DFT results

Compound	Space group	System	Method	Volume [Å³ per atom]	experiment
CrMnAs2	Pmn21	-	PBEsol	14	-
SiSn	F-43m, cubic	biaxial ε<sub>∥</sub> = +1.5%, (111) plane	PBEsol	28	-
SrPtGe<sub>3</sub> (strontium platinum germanide)	I4mm, tetragonal	biaxial ε<sub>∥</sub> = -4.5%, (001) plane	rev-vdW-DF2	21	-
C5H5Br2N	Pca21	at 4.5 GPa	vdW-DF-C09	11	C5H5Br2N (Pca21) at ambient pressure: volume = 13.58 Å³/atom (297 K, diffraction)
Ti<sub>2</sub>Mn<sub>2</sub>Pd<sub>2</sub>AlGe	P-4m2, tetragonal	-	PBEsol	13	-
GeSnS2Se2	Cm	-	HSE06+D3(BJ)	22	-
RbMg4Sb3	P4/mmm	-	r2SCAN+D4	31	-
SnGeTe<sub>2</sub>	P4/mmm, tetragonal	-	rVV10	31	-
InCrFBrCl	Pmm2	spins ferromagnetic	PBEsol	21	-
PuSb (plutonium antimonide)	P4/mmm, tetragonal	-	LDA	24	PuSb (Fm-3m): volume = 30.39 Å³/atom (diffraction)
Nb-W compound Nb<sub>4</sub>W	I4/m, tetragonal	-	PET-OMat-S (machine-learned potential)	18	-
Fe-Co-Pd compound FeCoPd<sub>6</sub>	P4/mmm, tetragonal	biaxial ε<sub>∥</sub> = -2.25%, (001) plane	r²SCAN	14	-